{"compound": "Cs2MnZnF6", "space_group": "P4/mmm", "method": "r²SCAN", "total magnetic moment per atom [μ_B/atom]": 0.00}
{"compound": "Mg5S2Se3", "space_group": "I-4m2", "method": "PET-OMat-S (machine-learned potential)", "bulk modulus B [GPa]": 49}
{"compound": "KAlZr2O6", "space_group": "Amm2", "method": "GGA-PBEsol", "electron effective mass [m_0]": 0.63}
{"compound": "Al4PAsSb2", "space_group": "I-4", "method": "LDA", "bulk modulus B [GPa]": 68}
{"compound": "Cu2ZnSnS4", "space_group": "I-4", "lab value": "volume = 20.02 Å³/atom (293 K, diffraction)", "method": "GGA-PBE", "atomic volume [Å³ per atom]": 20.7}
{"compound": "scandium aluminate", "space_group": "R-3c", "system": "at 20 GPa", "lab value": "ScAlO3 (Pnma) at ambient pressure: volume = 9.30 Å³/atom (293 K, diffraction)", "method": "r²SCAN", "atomic volume [Å³ per atom]": 8.7}
{"compound": "SRO", "space_group": "I4/mcm", "lab value": "SrRuO3 (orthorhombic): saturation moment per atom = 0.28 μB (low temperature)", "method": "GGA-PBE", "total magnetic moment per atom [μ_B/atom]": 0.36}
{"compound": "PtSn4-type IrSn4", "system": "+0.75% equibiaxial strain in (001)", "lab value": "unstrained IrSn4 (I41/acd): volume = 22.66 Å³/atom (diffraction)", "method": "r²SCAN", "atomic volume [Å³ per atom]": 23.5}
{"compound": "PbSi2CGe2", "space_group": "Cm", "method": "PET-OMAD-S (machine-learned potential)", "bulk modulus B [GPa]": 75}
{"compound": "Ti6AlSiC4", "space_group": "P-6m2", "method": "PET-OMAD-S (machine-learned potential)", "atomic volume [Å³ per atom]": 12.1}
{"compound": "AlB6N7", "space_group": "Fmm2", "method": "r2SCAN+rVV10", "theoretical minimum direct band gap [eV]": 4.193}
{"compound": "tin monoselenide", "system": "2D sheet", "method": "revPBE", "theoretical bandgap energy [eV]": 0.78}
{"compound": "NbTiN2", "space_group": "P4/mmm", "system": "-2% equibiaxial strain in (100)", "method": "MS2", "theoretical bandgap energy [eV]": 0.00}
{"compound": "M'-yttrium tantalate", "space_group": "P2/c", "system": "+1.5% equibiaxial strain in (100)", "method": "GGA-PBEsol", "maximum first-shell bond length around oxygen [Å]": 1.992, "(100) out-of-plane strain [%]": -1.020}
{"compound": "HfMoSe4", "space_group": "Cmmm", "method": "GGA-PBEsol", "DOS near EF (about ±0.2 eV) [states/eV per atom]": 0.757}
{"compound": "Fe2PBr", "space_group": "R-3m", "method": "GGA-PBEsol", "remark": "doubtful", "DOS near EF (about ±0.2 eV) [states/eV per atom]": 0.548, "spin polarization near the Fermi level [%]": -66.84}